DFT results

formula	symmetry	case	functional	calculated bandgap [eV]	observed
galena (PbS)	-	-	PBE	0.49	band gap 0.42 eV (NaCl type)
half-Heusler GdPdBi	-	-	PBE	0.00	band gap 0.07 eV (polycrystal, thermal activation of resistivity above room temperature)
inverse spinel MgIn2S4	Imma, no. 74	on the r2SCAN structure	G₀W₀@r2SCAN	2.27	-
Cr2 O4 Si1	Fddd, no. 70	-	r2SCAN0	5.11	-